First-principles data

At the DFT (r2SCAN) level, scandium gallium nitride (Sc3GaN4) (Fmmm, #69) shows an energy difference ΔE with respect to the Pmmm ordered configuration of 5.749 meV atom⁻¹.

At the HSE06@PBE level, calcite-type SrCO3 (R-3c, #167) (uniaxial [1-100] strain of -1.5%) shows a calculated bandgap of 6.6 eV.

According to MACE-MPA-0 (machine-learned potential), cuprite (Cu2O) ((110) in-plane biaxial strain of +1.2%) has a strain energy of 0.519 meV atom⁻¹ and an average in-plane stress (σ_xx + σ_yy)/2 (tensile > 0) of 0.521 GPa.

At the DFT-PBE level, a sheet of InTe (on the lattice of InSe) shows a calculated bandgap of 1.6 eV.

According to HSE06@PBE, Mo2SeTe3 (P3m1, #156) has a calculated bandgap of 1.0 eV.

At the DFT (LDA) level, a freestanding sheet of ScSbSTe2 (remark: doubtful) shows an electron affinity (EA) of 4.7 eV.

At the GFN1-xTB (tight binding) level, hexagonal BN (+1.6% strain along [1-100], no Poisson relaxation) (remark: doubtful) shows a hole effective mass m_h* harmonically averaged over directions of 1.270 m_e.

Experiment gives unstrained Si3N4 (amorphous) a band gap of 5.0 eV (298 K). At the HSE06@PBE level, beta-Si3N4 (P63/m) (+1.5% shear strain between [11-20] and [1-100]) shows a calculated bandgap of 5.7 eV.

According to DFT (r2SCAN), barium scandium tantalum oxide (Ba2ScTaO6) (Pmm2, #25) (+3% strain along [100], no Poisson relaxation) has a strain energy of 10.98 meV atom⁻¹ and a stress along the uniaxial loading direction (positive for tension) of 8.322 GPa.

Experiment gives RbZnF3 (Pm-3m) a refractive index of 1.508 (powder, at 589 nm, grain immersion). At the DFT (r2SCAN) level, cubic RbZnF3 shows a minimum optical phonon frequency ω_min at the Γ point (imaginary modes negative) of 124.4 cm^-1, a relative permittivity ε_r (electronic contribution, averaged over directions) of 2.397, a directionally averaged long-wavelength refractive index of 1.548 and a birefringence (n_e − n_o) of 0.000.

According to PET-OMat-S (machine-learned potential), B27 TiSi (+3% strain along [001], no Poisson relaxation) has a strain energy of 11.64 meV atom⁻¹ and a stress along the uniaxial loading direction (positive for tension) of 8.012 GPa.

At the DFT-PBEsol level, β-LaSc3B4O12 (R32, #155) (-3% strain along [1-100], no Poisson relaxation) shows an average electron effective mass of 5.25 m_e.

When LiCl (Fm-3m) at ambient pressure is measured, the band gap is 9.4 eV. According to WC, LiCl (P63mc) (at 4 GPa) has a calculated E_g^dir of 6.156 eV.

According to DFT-PBEsol, MoFe intermetallic (Cmme, #67) has a longest Mo bond length in the first coordination shell of 3.103 Å.

According to DFT-PBEsol, AuSbSSe (Amm2, #38) (1 GPa) has a volume per atom of 21 Å³/atom.

According to SCAN, Co2AgAl3 (Cm) (at 1.5 GPa) has a density of states N(E) averaged over approximately E_F ± 0.2 eV of 0.459 states/eV per atom.

At the PBE+D3 level, barium cadmium sulfide (BaCd2S3) (Cmmm, #65) (in the SrCd2S3 lattice) shows a density of states N(E) averaged over approximately E_F ± 0.2 eV of 0.085 states/eV per atom.

According to DFT-PBE, nickel palladium germanide (Ni3PdGe4) (Pm, #6) has a density of states N(E) averaged over approximately E_F ± 0.2 eV of 0.355 states/eV per atom.

In the lab, MnO2 (rutile, P42/mnm) shows an ordered moment of 2.34 μB (for Mn, neutron scattering). According to hybrid DFT (HSE06), manganese oxide (MnO2) (P42nm, #102) has a largest single-site spin moment (m_max) of 2.536 μB.

At the RPBE level, Fe2Co3Pt3 intermetallic (P-4m2, #115) shows a density of states N(E) averaged over approximately E_F ± 0.2 eV of 0.785 states/eV per atom, a spin polarisation near the Fermi level of -56.34 % and a largest single-site spin moment (m_max) of 3.007 μB.

At the DFT-PBEsol level, calcium germanide (CaGe2) (P-3m1, #164) shows a volume per atom of 23 Å³/atom.

According to PBE+D3(BJ), In4TeSe2S (P3m1, #156) (ordered P3m1 structure with 0% unlike-atom pairs) has a calculated bandgap of 0.2 eV.

Measurements on In0.5Ga0.5N (alloy, wurtzite, P63mc) find a band gap of 1.75 eV (film, 295 K, optical absorption). According to HSE06@PBE, gallium indium nitride (GaInN2) (P3m1, #156) has a calculated bandgap of 1.5 eV.

At the DFT-PBEsol level, BC2N (P2221, #17) ((010)-plane biaxial strain: -2.4%, cell clamped out of plane) shows a minimum optical phonon frequency ω_min at the Γ point (imaginary modes negative) of 698.0 cm^-1 and a relative permittivity ε_r (electronic contribution, averaged over directions) of 5.600.